According to HSE06, ZrMoSi4C6 in Pmm2 has a calculated bandgap energy of 0.00 eV. At the HSE06 level, Ba2ErO6P in Fm-3m (+1.6% [110] uniaxial strain) shows a calculated bandgap energy of 5.38 eV. At the HSE06 level, B7N6P in R3m shows a calculated bandgap energy of 0.00 eV. Experiment gives unstrained Ag2CO3 (monoclinic, P21/m) a band gap of 2.5 eV. According to LDA, monoclinic Ag2CO3 (+1.5% biaxial (010) strain at constant perpendicular cell length) has a calculated bandgap energy of 0.41 eV. According to r2SCAN, ordered AlP0.2As0.8 in I-4m2 has a calculated bandgap energy of 1.79 eV. According to BEEF-vdW, LaNRu2Si2 in I4/mmm has a calculated bandgap energy of 0.00 eV. According to HSE06, Mg2Se4TeZn3 in R3m (ε = -3.6% along [1-100], all other strain components zero) has a calculated bandgap energy of 1.42 eV. At the sX-LDA level, As3Ga2In2Sb in Cmm2 shows a calculated bandgap energy of 0.17 eV. At the r2SCANh level, CaHfN2 in R-3m shows a calculated bandgap energy of 1.51 eV. According to HISS, Ba2In3Mg in Cm (biaxial ε_∥ = +1.5%, (001) plane) has a calculated bandgap energy of 0.00 eV. According to HSE06, Ca2Cu2In in Immm (on the lattice of Ba2Cu2In) has a calculated bandgap energy of 0.00 eV. Experimentally, unstrained Ba3Lu4O9 (R3) has a band gap of 5.64 eV (powder, diffuse reflectance). According to HSE06, Ba3Lu4O9 in R3 (biaxial ε_∥ = +1.2%, (10-10) plane) has a calculated bandgap energy of 4.94 eV. According to HSE12s+SOC, Al3Mo2Ru in P6_3/mmc has a calculated bandgap energy of 0.00 eV. According to HSE12+SOC, V3Mo2 in I4/mmm (on the lattice of Ti3Mo2) has a calculated bandgap energy of 0.00 eV. According to HSE06, CdMg4STe4 in Imm2 has a calculated bandgap energy of 2.51 eV. At the OFR2 level, Ta2SiC in P63/mmc (on the lattice of Ta2GaC) shows a calculated bandgap energy of 0.00 eV.